Simulation summary

When silver zinc phosphate (I4̄, No. 82) is calculated with revM06, the volume is 14.3 Å³/atom. Experimentally, AgZnPO4 (P21/c) has a volume of 14.08 Å³/atom (296 K, diffraction).